| formula | space group | system | theory | remark | result | experiment |
|---|---|---|---|---|---|---|
| ilmenite-type LiNbO3 | - | - | r²SCAN | - | electronic permittivity by r2SCAN 4.15 | LiNbO3 (R3c): electronic permittivity 4.5 (single crystal, at 1060 nm, square of refractive index at 1.06 um) |
| In2SeS | No. 187 | - | r²SCAN+rVV10 | - | theoretical least direct gap 0.92 eV | - |
| hcp Tm | No. 194 | - | r²SCAN, with independent particles | - | film's extinction coefficient k at 365 nm 2.95; film's refractive index n at 365 nm 1.69 | - |
| delafossite CuGaO2 | - | - | r²SCAN+U | - | share of the heat-carrying phonons' scattering that is by four-phonon collisions at 300 K by the Boltzmann equation in r2SCAN+U 15.8 % | - |
| GeSe2 | No. 227 | - | r²SCAN | - | theoretical band gap 0.0 eV | GeSe2 (amorphous): optical gap 2.2 eV (optical absorption) |
| Sc5BS4 | I4/m | (110) surface | r²SCAN | - | surface energy 0.9 J/m2 | - |
| Ba4InBi4 | No. 218 | - | r²SCAN | - | net moment 0.0 μB/atom | - |
| Ba2BiNbO6 | No. 12 | - | HSE06 | - | theoretical least direct gap 3.10 eV | Ba2BiNbO6 (double perovskite, R-3): smallest direct gap 3.24 eV (film, UV-vis transmission and reflection) |
| HfTiN | No. 65 | - | r²SCAN | - | share of the positive part of the expansion at 300 K that modes with a negative Grüneisen parameter cancel, by r2SCAN 0.00 %; mean linear thermal expansion at 300 K in the full quasi-harmonic approximation by r2SCAN 6.3 10⁻⁶/K | - |
| FeSi-type OsSi | No. 198 | temperature: 300, mass of: Si, mass: 72.6 | Boltzmann equation in r²SCAN, with Si's mass set to 72.6 | - | share of the lattice thermal conductivity that is tunnelling between modes at 300 K by the Boltzmann equation in r2SCAN, with one element's mass changed 0.80 %; share of the heat-carrying phonons' scattering that is by four-phonon collisions at 300 K by the Boltzmann equation in r2SCAN, with one element's mass changed 3.8 %; free path beyond which half of the heat is carried at 300 K by the Boltzmann equation in r2SCAN, with one element's mass changed 43.1 nm; lattice thermal conductivity along a at 300 K by the Boltzmann equation in r2SCAN, with one element's mass changed 11.91 W/(m K); lattice thermal conductivity along b at 300 K by the Boltzmann equation in r2SCAN, with one element's mass changed 11.91 W/(m K); lattice thermal conductivity along c at 300 K by the Boltzmann equation in r2SCAN, with one element's mass changed 11.91 W/(m K) | - |
| Nb5Ga3 | No. 140 | (111) face | r²SCAN | - | work function 4.2 eV | - |
| Bi3ScS6 | No. 148 | (11-20) face | r²SCAN+rVV10 | - | surface energy 0.4 J/m2 | - |
| HgCd2Te3 | No. 36 | - | r²SCAN+rVV10 | - | energy of formation -0.4 eV/atom | - |
| Zr4N3 | C2/m | - | isotropic Eliashberg theory in r²SCAN | - | superconducting temperature by isotropic Eliashberg theory in r2SCAN, with any correction for spin-orbit coupling 1.2 K | - |
| Lu3P2Se | No. 164 | - | r²SCAN | - | theoretical band gap 0.0 eV | - |
| Pd2In3 | No. 164 | - | r²SCAN | - | ratio of the second-greatest to the greatest of the three principal plasma energies 1; share of sunlight that a flat surface absorbs 39 %; transmittance of daylight through a film 10 nm thick 23 %; plasmonic quality −ε1/ε2 at 633 nm 0.16; reflectance at 633 nm 59 %; contrast of the reflectance between polarisations at 633 nm 4 points | - |
| orpiment (As2S3) | - | - | r²SCAN+rVV10 | - | energy of formation -0.2 eV/atom | formation enthalpy -0.1899 eV/atom (298 K, fluorine bomb calorimetry) |
| Ni5Ir | No. 12 | - | r²SCAN | - | shear modulus 106 GPa; Young's modulus 276 GPa | - |
| ZnIn2SnO6 | R3 | temperature: 300 | Boltzmann equation in the hybrid HSE06 | - | mean lattice thermal conductivity at 300 K by the Boltzmann equation in HSE06 6.77 W/(m K); lattice thermal conductivity in HSE06 at 300 K in the worst direction 5.90 W/(m K); ratio of the lattice thermal conductivity in HSE06 at 300 K in the best direction to that in the worst 1.22; mean width of the phonons, as a share of their frequency, in HSE06 at 300 K 2.4 %; share of the lattice thermal conductivity that is tunnelling between modes at 300 K by the Boltzmann equation in HSE06 5.09 % | - |
| ZrTi3N4 | No. 221 | - | r²SCAN | - | shear modulus 184 GPa; Young's modulus 453 GPa | - |
| Ni4Si | I4/m | - | r²SCAN | - | shear modulus 70 GPa; Young's modulus 191 GPa | - |
| Ru3Ge7 | Im-3m | - | PBEsol | - | density 8.37 g/cm³; energy above competing phases 33 meV/atom; states at Fermi level 0.43 per eV per atom | - |
| SnV3O8 | No. 1 | - | Boltzmann equation in r²SCAN+U | without scattering by spins | ratio of the best direction's lattice thermal conductivity to the worst's at 300 K by the Boltzmann equation in r2SCAN+U 1.40; lattice thermal conductivity in its worst direction at 300 K by the Boltzmann equation in r2SCAN+U 8.06 W/(m K); mean lattice thermal conductivity in r2SCAN+U at 300 K 10.2 W/(m K) | - |
| Ba3Cu4Sb4 | No. 12 | - | the bands' velocities (r²SCAN, with PBEsol's spin-orbit correction) | - | plasma energy in r2SCAN, with any correction for spin-orbit coupling 1.61 eV | - |